Simulation summary

compound & symmetry & case & functional & remark & result & observed \\
\hline
In$_{5}$AlAs$_{3}$Sb$_{3}$ & #156 & - & DFT (PBEsol) & - & formation energy -0.13 eV per atom & - \\
CoRu$_{3}$Pd$_{4}$Si$_{4}$ & #121 & - & hybrid DFT (HSE06) & doubtful: the cell and its end members may not have kept one structure & energy of mixing from CoPdSi and RuPdSi in the P4/nmm structure -55.76 meV/atom & - \\
In3AlN3As & P3m1 & - & DFT (PBEsol) & - & density of states within about 0.2 eV of the Fermi level 0.078 states/eV per atom & - \\
Zn$_{2}$GeSiN$_{4}$ & #6 & fixed Zn$_{2}$SnSiN$_{4}$ cell & optB88-vdW & - & calculated smallest direct gap 0.504 eV & - \\
4H-SiC & P63mc & - & HSE06+BSE & - & refractive index at 589 nm with excitons 2.659 & refractive index = 2.698 (4H, at 498 nm) \\
Ti$_{2}$N$_{2}$O & #36 & - & DFT (PBEsol) & - & bulk modulus 104 GPa & - \\
GeSi$_{7}$ & #121 & - & DFT (r2SCAN) & - & lattice constant a 5.465 Å; lattice constant c 10.93 Å; density 2.739 g/cm³; mean distance to the nearest neighbour 2.359 Å & - \\
TlHF$_{2}$ & #166 & - & hybrid DFT (HSE06) & - & calculated band gap 4.80 eV & - \\
VGeP & #129 & - & hybrid DFT (HSE06) & - & volume 13.9 Å³ per atom & - \\
NiB & Cmcm & - & PET-OMat-S (machine-learned potential) & - & volume 8.0 Å³ per atom & volume = 8.02 Å³/atom (diffraction) \\
Sr$_{2}$PdPtBi$_{2}$ & #7 & - & hybrid DFT (HSE06) & - & elastic Debye temperature 169.1 K & - \\
beta-cristobalite silica & #122 & +4.5% (110) biaxial strain & Tersoff (force field) & without LO-TO splitting & highest zone-center phonon 1195 cm⁻¹ & unstrained SiO2 (P42/mnm): highest zone-centre phonon = 966.2 cm⁻¹ (Raman) \\
palladium monogermanide (PdGe) & #198 & - & hybrid DFT (HSE06) & - & density of states within about 0.2 eV of the Fermi level 0.242 states/eV per atom & - \\
Li$_{2}$Ga & #63 & - & hybrid DFT (HSE06) & - & density of states within about 0.2 eV of the Fermi level 0.195 states/eV per atom & - \\
Cs2VF4 & I4/mmm & - & DFT (r2SCAN) & - & largest spin moment on one atom 2.413 μB & - \\
In$_{2}$AlGaTe$_{6}$ & #1 & - & DFT (PBEsol) & doubtful & static dielectric constant 15.4 & - \\
3R-molybdenum disulfide & - & (0001) biaxial strain, ε$_{∥}$ = -2.4%, ε$_{⊥}$ = 0 & non-SCC DFTB+LJ (tight binding) & - & calculated band gap 2.41 eV & - \\
AlSb$_{3}$Nb$_{4}$O$_{16}$ & #1 & - & hybrid DFT (HSE06) & doubtful: the cell isn't fully relaxed & calculated band gap 3.28 eV & - \\
Sc2InAlN4 & Cmmm & - & hybrid DFT (HSE06) & - & calculated smallest direct gap 2.075 eV & - \\
In$_{4}$GaP$_{3}$Sb$_{2}$ & #44 & - & DFT (PBEsol) & - & bulk modulus 57 GPa & - \\
Ca$_{3}$Cd$_{2}$Cu$_{2}$As$_{4}$ & #164 & (11-20) biaxial strain, ε$_{∥}$ = -2.25%, ε$_{⊥}$ = 0 & DFT (PBEsol) & - & energy relative to the unstrained cell 10.31 meV/atom; mean in-plane stress, positive in tension -3.683 GPa & - \\
BaCaAu2AsP & C2/m & - & DFT (r2SCAN) & - & mean distance from As to its 3 nearest neighbours 2.621 Å; mean distance from P to its 3 nearest neighbours 2.488 Å & - \\
Al2InGa2As5 & Cm & - & hybrid DFT (HSE06) & - & formation energy -0.50 eV per atom & - \\
TiVTaS6 & P3m1 & - & PET-OMat-S (machine-learned potential) & doubtful: it includes the strain energy of another functional's geometry & formation energy -1.04 eV per atom & - \\